Simulation summary

crystal; symmetry; case; method; remark; result; experiment
orthorhombic Al4GeHfO10; Amm2; -; HSE06+BSE; -; refractive index at 589 nm with excitons 1.894; -
AgCuGa4; P4/mmm; -; HSE12s; -; density of states within about 0.4 eV of the Fermi level 0.259 states/eV per atom; -
tetragonal MgLaAl2; P4/mmm; -; optPBE-vdW; -; formation energy -0.28 eV/atom; -
tetragonal CuAlSnSe4; I-4; +1% biaxial strain in the (001) plane; GGA-PBEsol; -; volume 24.5 Å³/atom; -
Na4ZnAs2; R-3m; -; r2SCAN meta-GGA; -; volume 26.7 Å³/atom; -
tetragonal CsRb2KS2; P-4m2; +3.6% uniaxial strain along [100], other dimensions held; r2SCAN meta-GGA; -; "energy relative to the unstrained cell 3.958 meV/atom; uniaxial stress, positive in tension 0.868 GPa"; -
CdI2-type SnSe2; -; -; HSE06+BSE; -; median energy of the optical transitions 4.091 eV; -
tetragonal Mg4S2SeTe; I-42m; -; HSE06 hybrid DFT; -; theoretical band gap 3.12 eV; -
cubic VFeCoGa; F-43m; -; DFT-LDA; -; "density of states within about 0.2 eV of the Fermi level 1.016 states/eV per atom; mean Fermi velocity 1.397 10⁵ m/s; spin polarisation near the Fermi level 56.76 %; largest spin moment on one atom 0.475 μB"; -
trigonal Ga4P2AsSb; P3m1; +2% uniaxial strain along [1-100]; GFN1-xTB (tight binding); -; "energy relative to the unstrained cell 2.315 meV/atom; uniaxial stress, positive in tension 1.578 GPa"; -
rhombohedral Bi2Te3; -; at 3 GPa; r²SCAN+D3(BJ); -; theoretical smallest direct gap 0.502 eV; Bi2Te3 (R-3m) at ambient pressure: smallest direct gap = 0.18 eV
3C-SiC; F-43m; +2.25% shear strain between [110] and [001]; Vashishta (force field); -; "energy relative to the unstrained cell 2.237 meV/atom; shear stress 3.075 GPa"; -
monoclinic ordered Si0.5Sn0.25Ge0.25; Cc; +2% uniaxial strain along [001]; HSEsol; -; volume 23.7 Å³/atom; -
L21 MnCo2Si; -; +1% biaxial strain in the (001) plane, other dimensions held; DFT-LDA; -; theoretical band gap 0.00 eV; unstrained MnCo2Si (full-Heusler, Fm-3m): band gap = 0 eV (metallic, no gap)
hexagonal CoPd5; P-62m; -; r2SCAN meta-GGA; doubtful: the run may have ended in a false, metastable or unconverged electronic or spin state; lowest optical phonon at the zone centre (negative if imaginary) -185.7 cm⁻¹; -
monoclinic SrH2PbO2BrCl; Cm; +1% uniaxial strain along [100]; r2SCAN meta-GGA; -; static dielectric constant 12.4; -
rhombohedral AuSiAs; R3m; -1.5% uniaxial strain along [11-20]; PET-OMAD-S (machine-learned potential); -; volume 21.9 Å³/atom; -
hexagonal YHBr2; P63/mmc; -; rVV10; -; "hole mass (harmonic mean over directions) 1.215 m_e; shear modulus (Hill average) 18.05 GPa; Young's modulus (Hill average) 45.42 GPa; elastic constant C11 96.25 GPa; elastic constant C12 25.65 GPa"; -
trigonal BaGaSb; P3m1; -; GGA-PBEsol; -; formation energy -0.72 eV/atom; -
tetragonal Ca4CoCuAg2N2; I4/mmm; -; GGA-PBEsol; without LO-TO splitting; highest zone-center phonon 758 cm-1; -
AlB2-type YB2; P6/mmm; -; r2SCAN meta-GGA; -; "density 5.036 g/cm³; mean distance to the nearest neighbour 2.175 Å; lattice constant a 3.301 Å; lattice constant c 3.863 Å; mean distance from Y to its 12 nearest neighbours 2.713 Å"; density = 5.07 g/cm³ (AlB2 type, calculated from lattice constants, X-ray density), a = 3.304, c = 3.846 Å (AlB2 type)
tetragonal Ba2EuCaMg2; I4/mmm; -; HSE06 hybrid DFT; not the ground state; magnetic moment 1.25 μB/atom; -
hexagonal diamond Si; P63/mmc; -2% biaxial strain in the (11-20) plane; DFT-LDA; -; volume 19.2 Å³/atom; unstrained Si (Fd-3m): volume = 20.02 Å³/atom (diffraction)
PdHgS2; P3m1; -; MACE-MPA-0 (machine-learned potential); -; formation energy -0.09 eV/atom; -